Calculated properties

IrLa6Te5 (C2/m); r2SCAN+rVV10; iridium electric field gradient (Vzz): 4.05 ×10²¹ V/m²; Ir quadrupolar asymmetry parameter ηQ: 0.80; Ir quadrupolar coupling constant CQ (absolute value): 80.0 MHz; highest ν_NQR(Ir): 44.1 MHz
Nb3TiO6 (R-3), Cl_O, site 18f at 0.08 0.24 0.17; r2SCAN with HSE06 band edges; E_CBM - E(+/0): 0.07 eV
InP(110) contacted by Yb3Si5; r²SCAN; interface energy E_int: -0.19 J/m²
VMgCuO4 (Cmcm), Fe_Mg, in the growth that favours it most; r2SCAN with HSE06 band edges; defect formation enthalpy with the Fermi energy at midgap: 0.55 eV
ZrCoBi (F-43m); HSE06 with spin–orbit coupling; intrinsic Seebeck coefficient at 600 K: 114 uV/K; intrinsic Seebeck coefficient at 900 K: -4 uV/K
MgB2C2 (Cmce), Al_C, site 16g at 0.12 0.17 0.22; HSE06 (remark: further charges may be stable); E(3+/2+) - E_VBM: 0.73 eV; E_CBM - E(3+/2+): 1.16 eV; E(2+/+) - E_VBM: 0.90 eV; E_CBM - E(2+/+): 0.99 eV; E(+/0) - E_VBM: 1.84 eV; E_CBM - E(+/0): 0.05 eV
HfMnSr2S5 (Cmc2_1); r²SCAN; root mean square displacement (RMSD) of Sr along the crystallographic a axis at 298 K: 0.089 Å; square root of the b-axis mean-square displacement of Sr at 298 K: 0.113 Å; Sr c-axis RMS displacement at 298 K: 0.132 Å; root mean square displacement (RMSD) of Mn along the crystallographic a axis at 298 K: 0.106 Å; square root of the b-axis mean-square displacement of Mn at 298 K: 0.127 Å; Mn c-axis RMS displacement at 298 K: 0.110 Å
amorphous Si3N4, Co on Si's site; HSE06 (remark: this method missed its lab check in oxides; a learned potential made the glass; only 2 of 6 sites gave a value); standard deviation of the vertical -2 → -3 trap level above the valence band edge, taken over sites: 0.11 eV
GaCr2V (P4_2/mmc); r²SCAN; unscreened plasma frequency: 2.58 eV; RMS Fermi velocity: 2.91 ×10⁵ m/s; bulk resistivity × electron mean free path: 22.5 ×10⁻¹⁶ Ω m²; minimum plasma frequency: 2.51 eV; ωp,max: 2.61 eV; ρλ along the most favorable axis: 20.9 ×10⁻¹⁶ Ω m²
Ga2ZnGeN4 (I-42m); r²SCAN; polaron-renormalized hole effective mass: 1.3 m_0
V14MoAu (P4/mmm); r²SCAN; Au quadrupolar coupling constant CQ (absolute value): 25.6 MHz; highest ν_NQR(Au): 13.7 MHz
BeZn3O4 (Pmn2_1), Cl_O, site 4b at 0.22 0.68 0.6, in the growth that favours it most; r2SCAN with HSE06 band edges (remark: further charges may be stable); defect formation enthalpy with the Fermi energy at midgap: 0.17 eV
1L MoTe2 covered by a-Al0.7Ta0.3O1.8; r²SCAN (remark: a learned potential made the glass; this method failed its lab check); density of the dielectric: 4.653 g cm⁻³; ε_inf (insulator): 3.093
Ba5Mg4Au4 (I4/m), 197Au Mössbauer spectrum; r²SCAN; quadrupole splitting ΔEQ of Au: 1.78 mm/s; gold electric field gradient (Vzz): 16.3 ×10²¹ V/m²; Au quadrupolar asymmetry parameter ηQ: 0.43
rhombohedral Sb2TeSe2(0001)/hexagonal CdS(0001)A interface; r2SCAN+rVV10; interface dipole Δ: -0.58 eV
UCsS2 (R-3m); r2SCAN+rVV10; cohesive energy of the solid: 5.00 eV per atom; DOS at EF: 0.19 per eV per atom; γ_bare: 1.76 mJ/(mol K²); density ρ: 6.03 g cm⁻³
CoP2 (P2_1/c), on the r2SCAN structure; G0W0@PBE; calculated minimum direct band gap: 0.71 eV; vs measured: band gap 0.34 eV (powder, temperature dependence of resistivity)
CuMgAs (P4/nmm); GW (G0W0@HSE06); calculated band-gap energy: 0.43 eV
Sc2GeO5 (C2/c), holes; HSE06 with spin–orbit coupling; maximum PF/τ at 600 K: 10 ×10¹⁰ W/(m K² s); maximum PF/τ at 900 K: 11 ×10¹⁰ W/(m K² s)
Rb2MgCrF6 (I4/mmm); r2SCAN+U; ΔE_hull: 24 meV/atom
Cu2Pd3Fe (Cmmm); r2SCAN with spin–orbit coupling; orbital magnetic moment of iron with spins along c: 0.056 μ_B; Fe orbital moment for magnetization along the a axis: 0.046 μ_B
MoFe4Ni (F-43m); r²SCAN; elastic constant C12: 92.0 GPa
CaOHCl (P6_3mc), S_Cl; r2SCAN with HSE06 band edges (remark: further charges may be stable); E(3+/+) - E_VBM: 1.17 eV; E_CBM - E(3+/+): 5.72 eV
P212121 BaSiO3(001) on I4/mmm Bi2O2Se(112); r2SCAN+rVV10 with HSE06 band edges; conduction-band edge of BaSiO3 above that of Bi2O2Se: 3.39 eV